Compound	Symmetry	Method	Remark	Atomic volume [Å^3/atom]	experiment
TaVRu2	P4/mmm	GGA-PBEsol	-	14.3	-
Sr4InBi	P4mm, tetragonal	PET-OMat-S (machine-learned potential)	-	41.3	-
AgBiPCl	R3m, rhombohedral	PET-MAD-S 1.6+D3(BJ) (machine-learned potential)	-	23.1	-
Co2NiSi6	P-3m1	GGA-PBEsol	-	12.6	-
lithium metasilicate	Cmc21, orthorhombic	GGA-PBEsol	-	9.8	volume = 9.84 Å³/atom (diffraction)
Sn2GeSe6	C2/m, monoclinic	rev-vdW-DF2	-	25.2	-
ordered Hg0.2Zn0.8Se0.4S0.2Te0.4	R3m, rhombohedral	GGA-PBEsol	doubtful: the k-mesh, or the interpolation on it, may be too coarse	25.3	-
SnPtS2SeTe	Pm, monoclinic	SevenNet-l3i5+D3(BJ) (machine-learned potential)	doubtful: it relaxed to a cell whose proportions differ from the given one's by over 8%	22.9	-
ordered Cd0.6Zn0.4S0.6Te0.3Se0.1	P1, triclinic	Stillinger-Weber (force field)	-	25.4	-
Ti2MoCo2Si3	Cmcm, orthorhombic	SevenNet-l3i5 (machine-learned potential)	-	13.3	-
L12 TaCo3	Pm-3m	SevenNet-0 (machine-learned potential)	-	12.1	volume = 12.36 Å³/atom (diffraction)
barium monosilicide	Cmcm, orthorhombic	GGA-PBE	-	31.7	volume = 30.97 Å³/atom (diffraction)
NiPd3SiGe3	Pm, monoclinic	GGA-PBEsol	-	14.8	-
Y3LuAl2O9	P31m, trigonal	GGA-PBEsol	-	12.4	-
rhombohedral BiAlO3	R3c, rhombohedral	GGA-PBE	-	11.5	-
Li4SeSO8	P-1, triclinic	r2SCAN meta-GGA	-	12.2	-
Nb2WTa2	Fmm2	PET-OMat-S (machine-learned potential)	-	17.8	-
WSiC2	P3m1, trigonal	r2SCAN+rVV10	-	11.4	-
TaWMoAsP2	Cm, monoclinic	GGA-PBE	-	15.6	-
ordered Nb0.5Ta0.5C	P4/mmm, tetragonal	PET-MAD-S 1.6 (machine-learned potential)	-	11.2	-
Ta2Nb2AsP3	Cm	PET-OMat-S (machine-learned potential)	-	16.5	-
ordered PtGe0.5Si0.5	Pmc21, orthorhombic	GGA-PBEsol	-	15.5	-
NaLiTaVO6	R3, rhombohedral	DFT-LDA	-	10.2	-
lead fluoride	Fm-3m, cubic	optB88-vdW	-	18.2	volume = 17.46 Å³/atom (diffraction)
ordered Ga0.75Al0.25P0.25As0.75	R3m, rhombohedral	PET-MAD-S 1.6+D3(BJ) (machine-learned potential)	-	21.8	-
ZnHg3S4	P-43m	PET-OMat-S (machine-learned potential)	-	25.1	-
Cu2AlBSe4	I-4, tetragonal	PET-OMat-S (machine-learned potential)	-	19.7	-
Sn4Si3Ge5	Cm, monoclinic	GFN1-xTB (tight binding)	-	26.1	-
Cd3Hg2Te5	I-4m2	Stillinger-Weber (force field)	-	33.9	-
ZrSn3Se2S6	C2/m, monoclinic	DFT-LDA	-	22.2	-
K5AuAsP	P63mc, hexagonal	revPBE	-	36.1	-
RuNiGe2	P21/m	GGA-PBEsol	-	13.9	-